DFT results

1. monoclinic Cu2CaF7 [C2/c, #15]: DFT (r2SCAN) calculated bandgap 0.00 eV
2. Sc2Sn [Pnma]: DFT (PBE) calculated bandgap 0.00 eV
3. orthorhombic ordered Cd0.5Zn0.5S [Pmc2_1, #26]: hybrid DFT (HSE06) calculated bandgap 2.66 eV
4. triclinic SiBS4 [P1, #1]: r2SCAN+rVV10 calculated bandgap 2.64 eV
5. rhombohedral RhFeF6 [R-3, #148]: r2SCAN+U calculated bandgap 1.51 eV
6. La7Pt3 [P63mc]: DFT (PBE) calculated bandgap 0.00 eV
7. MgMo2O7 [R-3m]: DFT (r2SCAN) calculated bandgap 4.03 eV
8. trigonal LiKSiF6 [P312, #149]: r2SCANh calculated bandgap 9.47 eV
9. tetragonal CuAsS2 [I-42d, #122]: r2SCANh calculated bandgap 0.85 eV
10. cubic InMg3Ca4 [Im-3m, #229]: DFT (r2SCAN) calculated bandgap 0.00 eV
11. monoclinic AlBiO3 [Cm, #8]: hybrid DFT (HSE06) calculated bandgap 3.11 eV
12. monoclinic MgNa2Se2 [C2/m, #12]: hybrid DFT (HSE06) calculated bandgap 2.91 eV
13. Na2Tl5In [I4/mmm]: DFT (r2SCAN) calculated bandgap 0.00 eV
14. KAlTe2 [I-4m2]: hybrid DFT (HSE06) calculated bandgap 1.88 eV
15. cubic RhCuCs2Br6 [Fm-3m, #225]: hybrid DFT (HSE06) calculated bandgap 1.03 eV
16. LiDyF4 [I41/a]: hybrid DFT (HSE06) (remark: 4f levels left out) calculated bandgap 10.37 eV
17. orthorhombic manganese diselenide [Pnnm, #58]: hybrid DFT (HSE06) calculated bandgap 0.57 eV
18. KLiAl2S4 [P21]: hybrid DFT (HSE06) calculated bandgap 4.76 eV
19. CuAu-ordered CuInS2 [P-4m2]: hybrid DFT (HSE06) calculated bandgap 1.20 eV [lab value: CuInS2 (I-42d): band gap 1.5 eV (optical absorption and thermoreflectance)]
20. Na5AgBi2 [I-42d]: hybrid DFT (HSE06) calculated bandgap 0.00 eV
21. Li5FeN3 [Cc]: hybrid DFT (HSE06) calculated bandgap 0.72 eV
22. tetragonal AlRbS2 [I-4, #82]: r2SCAN+rVV10 calculated bandgap 3.30 eV
23. SeOBr2 [P-1]: DFT (r2SCAN) calculated bandgap 2.64 eV
24. triclinic Cd2BiI7 [P-1, #2]: hybrid DFT (HSE06) calculated bandgap 3.08 eV
25. monoclinic MgNa3SbO5 [C2/m, #12]: hybrid DFT (HSE06) calculated bandgap 4.51 eV
26. tetragonal GaCuRb2Br6 [I4/m, #87]: hybrid DFT (HSE06) calculated bandgap 0.54 eV
27. rhombohedral GaCoLa2O6 [R-3, #148]: DFT (r2SCAN) calculated bandgap 1.51 eV
28. triclinic Hg3TeI4 [P1, #1]: DFT (r2SCAN) calculated bandgap 1.63 eV
29. orthorhombic AlNaC [Pnma, #62]: hybrid DFT (HSE06) calculated bandgap 2.82 eV
30. orthorhombic V2MgO5 [Cmcm, #63]: hybrid DFT (HSE06) calculated bandgap 3.82 eV
31. monoclinic Ni4MnH3 [Cm, #8]: DFT (r2SCAN) calculated bandgap 0.00 eV
32. SiSCl2 [C2/m]: r2SCAN+D4 calculated bandgap 4.47 eV